PBEsol gives Hf₆InGaN (P3m1, No. 156) a ΔE_f of -0.58 eV per atom. HSE12s gives C16H4Cl4N4 (P-1) (at 1.5 GPa) a computed direct band gap of 2.279 eV. PBEsol predicts that alpha-Ga2O3 (R-3c) has a lattice constant a of 5.006 angstrom, a c lattice constant of 13.46 angstrom, a crystallographic density D_x of 6.394 g/cm3 and an average nearest-neighbor distance of 1.932 angstrom. In the lab, Ga2O3 (R-3c) shows a = 4.982, c = 13.433 Å (powder) and a density of 6.4762 g/cm³ (α (corundum), 297 K, X-ray density). r2SCAN predicts that Cd₃HgS₂Se₂ (R3m, No. 160) (+0.8% biaxial strain in the (11-20) plane) has a strain-induced change in total energy of 0.749 meV per atom and a ⟨σ_∥⟩ (tension positive) of 0.655 GPa. BEEF-vdW predicts that RhSi₄O₁₀ (P4/ncc, No. 130) has a magnetic moment of 0.20 μ_B/atom. HSE06 predicts that InGa4Al2P7 (R3m) has a computed direct band gap of 2.214 eV. PBEsol gives Nb₃CAs (Cmcm, No. 63) an atomic volume of 14.5 Å³/atom. PBEsol gives stannite-type CuMn₂InSe₄ (+0.5% uniaxial strain along [110]) a harmonic mean of the directional hole effective masses of 2.746 m_0, a largest local spin magnetic moment μ_spin of 4.004 Bohr magnetons, a strain-induced change in total energy of 0.086 meV per atom and an axial stress under uniaxial loading (tensile positive) of 0.237 GPa.